Experiment gives MgSb2O6 (bystromite (tetragonal), P42/mnm) a formation enthalpy of -1743 kJ/mol (powder, 298.15 K, high-temperature oxide melt solution calorimetry). MgSb₂O₆ (P3̄1m) was studied in r2SCAN+rVV10, where its enthalpy of formation equals -1.9 eV per atom.
Within r2SCAN, Li₅Ta₆Se₁₂ (P31m) is found to have a net magnetization of 0.0 μB per atom.
CaRhO₃ (I4/m) was studied in HSE06, where its computed lowest direct bandgap equals 0.71 eV, its crystal density equals 5.50 g/cc and its decomposition energy (negative if stable) equals 19 meV atom⁻¹.
Zr4CuAl7 (P-3m1) was studied in r2SCAN, where its computed band gap equals 0.0 eV.
Al₂₄SnGe₄TcO₄₈ (Cm) was studied in r2SCAN, where its enthalpy of formation equals -2.9 eV per atom.
Within r2SCAN, the (100) facet of W₃Ni₂N (P4₁32) (spin-restricted) is found to have a work function of 4.5 eV.
Zr₂₅Pd₃Ge₁₂ (Ama2) was studied in r2SCAN, where its computed band gap equals 0.0 eV.
The (112̄2) facet of Al₂(TeO₃)₃ (P6₃/m) was studied in r2SCAN+rVV10, where its surface energy γ equals 0.5 J m-2.
Within r2SCAN+rVV10, KCu₂GeSe₄ (I4̄2m) is found to have a crystal density of 5.01 g/cc, a decomposition energy (negative if stable) of 89 meV atom⁻¹, an atomisation energy per atom of 3.47 eV per atom and a N(EF) of 0.47 per eV per atom.
Within r2SCAN, Ir₇Ga₈ (Pm3̄m) is found to have a crystal density of 14.60 g/cc, an atomisation energy per atom of 5.26 eV per atom and a N(EF) of 0.337 per eV per atom.
Within r2SCAN, Ir₃O₇ (P2₁/c) is found to have a net magnetization of 0.0 μB per atom.
Nb₂Si₃As (Cmcm) was studied in r2SCAN, where its average volume per atom equals 16 Å³ per atom.
BaSe2 (I4/mcm) was studied in r2SCAN+rVV10, where its enthalpy of formation equals -1.6 eV per atom.
Within r2SCAN, the (121̄) facet of Co₂NiPt₃ (P2₁/m) is found to have a surface energy γ of 1.8 J m-2.
Interstitial Cu in V4WMo3O22 (Cc) was studied in r2SCAN (remark: may include the filling of a band), where its Cu–host binding energy for a single guest atom equals 0.09 eV.
The (110) surface of AlCr2O5 (Cmcm) was studied in r2SCAN, where its work function equals 5.1 eV.
Within HSE06, GdY₂Sc₃O₆(O₂)₃ (Cm) is found to have a computed lowest direct bandgap of 4.47 eV.
Within r2SCAN+rVV10, Ca₂Cd₂As₂Se (R3̄m) is found to have a bulk modulus B0 of 56 GPa.
Rh6Sn5B2 (P-62m) was studied in r2SCAN, where its enthalpy of formation equals -0.5 eV per atom.
As measured, BAsO4 (I-4) has a density of 3.64 g/cm³. Within r2SCAN, cristobalite-type BAsO4 (I-4) is found to have a crystal density of 3.63 g/cc, a decomposition energy (negative if stable) of -60 meV atom⁻¹ and an atomisation energy per atom of 5.23 eV per atom.
Within r2SCAN, the (010) facet of CaAlCrO₄ (P1̄) is found to have an ionization potential (IP) of 4.1 eV.
Within r2SCAN, KTi₁₇Ta₃C₁₄O₁₀ (P3̄m1) is found to have an average surface energy of the equilibrium crystal shape of 0.52 J m-2, a relative area of the most exposed facet family in the Wulff construction of 72 %, a flatness of the crystal's equilibrium form of 5.81, an elongation of the crystal's equilibrium form of 1, a sphericity (Wulff construction) of 0.56 and a ΔEf (5 nm particle) of -1.660 eV per atom.
Cs₂Ti₂O₅ (C2/m) was studied in r2SCAN, where its bulk modulus B0 equals 59 GPa.
The (010) facet of Cu₄GaTi₃Ru₄O₂₄ (Immm) was studied in r2SCAN, where its work function equals 7.1 eV.